First-principles data

| Crystal | Space group | System | Theory | Atomic volume [A^3/atom] | experiment |
|---|---|---|---|---|---|
| orthorhombic Pd$_3$Cu | Pmm2 | - | EAM (force field) | 14.2 | - |
| tetragonal YZnIn$_2$ | P4/mmm | - | r²SCAN | 22.4 | - |
| monoclinic CdInGaSe$_2$Te$_2$ | C2 | +1.2% uniaxial strain along [001] | r²SCAN | 31.6 | - |
| hexagonal Sc$_2$S | P6$_3$mc | - | PBEsol | 20.0 | - |
| CdMg3S4 | Pmm2 | - | PBEsol+D3(BJ) | 22.4 | - |
| trigonal WTaN$_2$ | P3m1 | - | HSE06 | 12.3 | - |
| hexagonal LaIr | P6$_3$/mmc | - | PBEsol | 24.3 | - |
| tetragonal AgPdCuSn | I$\bar{4}$m2 | - | LDA | 15.3 | - |
| Mg2Cd4S3Se3 | Cm | - | r²SCAN | 20.8 | - |
| SrTe | P63/mmc | at 1.5 GPa | optB88-vdW | 36.5 | - |
| trigonal SrZnCdF$_6$ | P312 | +1% biaxial strain in the (0001) plane | PBEsol | 15.3 | - |
| wurtzite carborundum | - | +0.5% uniaxial strain along [11-20] | r²SCAN | 10.4 | unstrained SiC (P63mc): volume = 10.34 Å³/atom (diffraction) |